lutetium tantalate (LuTaO4) (C2/m, No. 12) was studied in r2SCAN, where its length of lattice vector a equals 13.30 Å, its cell length b equals 3.948 Å, its c-axis lattice parameter equals 7.030 Å, its ρ equals 7.890 g cm⁻³, its nearest-neighbor distance averaged over all atoms equals 1.959 Å and its conventional unit cell angle β equals 106.7 deg. As measured, LuTaO4 (phase not stated) has a density of 9.75 g/cm³.
CrCoCu2O4 (C2/m, No. 12) (under biaxial strain of -2.4% in the (001) plane) was studied in r2SCAN, where its volume equals 9.9 Å3/atom.
NbGeAs (I4mm, No. 107) was studied in r2SCAN, where its D(E) averaged from about 0.2 eV below to about 0.2 eV above EF equals 0.435 states/eV per atom and its ⟨vF⟩ equals 6.328 10⁵ m/s.
Within r2SCAN, In2Pd (I4/mcm, No. 140) (under biaxial strain of +1.6% in the (100) plane) is found to have a D(E) averaged from about 0.2 eV below to about 0.2 eV above EF of 0.366 states/eV per atom and an average in-plane normal stress (+ tensile, − compressive) of 1.183 GPa.
La6As3P (Cm) (+1.5% uniaxial strain along [100], other dimensions held) was studied in SevenNet-0 (machine-learned potential), where its strain energy equals 1.178 meV atom⁻¹ and its uniaxial stress σ (positive in tension) equals 0.795 GPa.
TiAl3-type Pd3Ta was studied in N12, where its D(E) averaged from about 0.2 eV below to about 0.2 eV above EF equals 0.380 states/eV per atom and its ⟨vF⟩ equals 5.125 10⁵ m/s.
Within PBEsol, MgTa2Sn (P4/mmm) (on the lattice of MgZr2Sn) is found to have a bulk resistivity at room temperature of 27.3 μΩ·cm.
Within HSE06, KCd2InTe2Se2 (Fmm2) is found to have a computed band gap of 1.50 eV.
Within PBEsol, Zn3AuLa (I4mm, No. 107) is found to have a compression modulus of 86 GPa.
Within r2SCAN, BaSb2O6 (P-31m) is found to have a length of lattice vector a of 5.322 Å, a c-axis lattice parameter of 5.802 Å, a ρ of 5.563 g cm⁻³, a nearest-neighbor distance averaged over all atoms of 2.078 Å and a mean interatomic distance between antimony and its 6 nearest neighbouring atoms of 1.998 Å. Experiment gives it a = 5.304, c = 5.76 Å (lower of two quoted experimental values).
WSnBaO6 (P312, No. 149) was studied in LDA (remark: doubtful: it includes the strain energy of another functional's geometry), where its ΔEf equals -2.57 eV per atom.
Within BEEF-vdW, Al8Pt3Ni (Pm-3m, No. 221) is found to have a D(E) averaged from about 0.4 eV below to about 0.4 eV above EF of 0.414 states/eV per atom, a Voigt–Reuss–Hill shear modulus of 39.63 GPa, a Hill Young's modulus EH of 107.2 GPa, a maximum zone-centre vibrational frequency of the computational cell of 321.0 cm-1, a mixing energy relative to PtAl2 and NiAl2 in the Fm-3m structure of 2.880 meV atom⁻¹ and a ν (Hill average) of 0.352.
Within PET-OMat-S (machine-learned potential), Al2TaC3 (P-3m1) (on the lattice of Zr2TaC3) is found to have a frequency of the lowest Γ-point optical mode (negative values denote imaginary frequencies) of -81.24 cm-1.
Within LDA, α-titanium ([0001] axis strained uniaxially by -1%) is found to have a volume of 16.1 Å3/atom. Measurements on unstrained Ti (P63/mmc) find a volume of 17.66 Å³/atom (diffraction).
Within PET-OMAD-S (machine-learned potential), Ag3AsSe4 (P-43m, No. 215) (-2.4% biaxial strain in (111), no Poisson relaxation) is found to have a strain energy of 11.53 meV atom⁻¹ and an average in-plane normal stress (+ tensile, − compressive) of -3.172 GPa.
Within r2SCAN, HfTiMoPd (P4mm) is found to have a volume of 16.9 Å3/atom.
Within PBEsol, In2Al2PBi3 (R3m, No. 160) is found to have a volume of 31.5 Å3/atom.
Within PBEsol, MgTe (F-43m) is found to have a volume of 33.4 Å3/atom. Experiment gives MgTe (P63mc) a volume of 32.42 Å³/atom (diffraction).
CdGaAsS (R3m) was studied in HSE06, where its CBM effective mass equals 0.08 m_e.
AgCrHf (P4/nmm, No. 129) was studied in PBEsol, where its ΔEf equals 0.00 eV per atom.
Within HSE12s+SOC, diniobium nitride (Nb2N) (P6_3/mmc, No. 194) is found to have a computed band gap of 0.00 eV. Measurements on Nb2N (phase not stated) find a band gap of 0 eV (a metal, no gap).
CdRh5 (P4/mmm, No. 123) ([110] axis strained uniaxially by +2.4%) was studied in r2SCAN (remark: without LO-TO splitting), where its highest Γ-point phonon frequency equals 228 cm-1.
barium disilicide (BaSi2) (P4_332, No. 212) (+2.4% biaxial strain in (001), no Poisson relaxation) was studied in r2SCAN, where its frequency of the lowest Γ-point optical mode (negative values denote imaginary frequencies) equals 52.93 cm-1.
Within RPA@r2SCAN, InBPAs (P3m1) is found to have a ΔEf of 0.05 eV per atom.